Computed values

PET-OMat-S (machine-learned potential) predicts that silver iron oxide (AgFeO2) [No. 63] (+2% uniaxial strain along [100]) has a maximum phonon frequency at Γ (simulation cell) of 629.1 cm^-1, an E(ε) − E(0) of 2.572 meV atom⁻¹ and a σ_uniaxial (tensile > 0) of 3.143 GPa.

optB88-vdW predicts that simple cubic Si (started as R-3m) has a cell volume per atom of 17 Å^3/atom. Experimentally, Si (Fd-3m) has a volume of 20.02 Å³/atom (298 K, diffraction).

PET-OMat-S (machine-learned potential) gives HfAuAl intermetallic [No. 216] a cell volume per atom of 21 Å^3/atom.

GGA-PBEsol predicts that CsCl-type RuSi [Pm-3m] has a density of states within about 0.2 eV of the Fermi energy of 0.118 states/eV per atom.

r2SCAN+D3(BJ) predicts that ordered In0.75Ga0.25Te0.5Se0.5 [No. 156] (+2% uniaxial strain along [1-100], other dimensions held) has a mh* (harmonic average over directions) of 0.169 m_e, an E(ε) − E(0) of 2.461 meV atom⁻¹ and a σ_uniaxial (tensile > 0) of 1.274 GPa.

LDA predicts that ordered Ge0.125Si0.875 [No. 160] (+2% biaxial strain in the (0001) plane) has an electron band mass of 0.29 m_e.

rev-vdW-DF2 gives ZrMoS4 [P-6m2] (+1% biaxial strain in the (0001) plane) an a-axis lattice constant of 3.389 Å, a lattice parameter c of 12.19 Å, a theoretical density of 4.320 g/cm³, an average nearest-neighbor distance ⟨dNN⟩ of 2.504 Å, a shortest Zr–neighbor distance in the first coordination shell of 2.542 Å and a maximum first-shell Zr–neighbour separation r_max of 2.542 Å.

WC predicts that ruthenium cobalt nickel silicide (RuCo2NiSi8) [No. 10] (remark: doubtful: it includes the strain energy of another functional's geometry) has a formation energy from the elements of -0.4 eV/atom.

GGA-PBE gives zinc-blende CdSe [F-43m] (remark: without LO-TO splitting) a highest optical phonon frequency at Γ of 155 cm^-1. Experimentally, CdSe (F-43m) has a zone-centre TO phonon of 169 cm⁻¹ (zincblende, 300 K).

r²SCAN predicts that bismuth aluminum sulfide (BiAlS3) [No. 161] has a mean high-frequency relative permittivity of 9.253.

HSE06 predicts that ordered Hg0.5Zn0.5S [No. 160] has a calculated bandgap energy of 1.5 eV.

GGA-PBEsol predicts that ordered In0.5Al0.5P [No. 156] has an electron band mass of 0.36 m_e.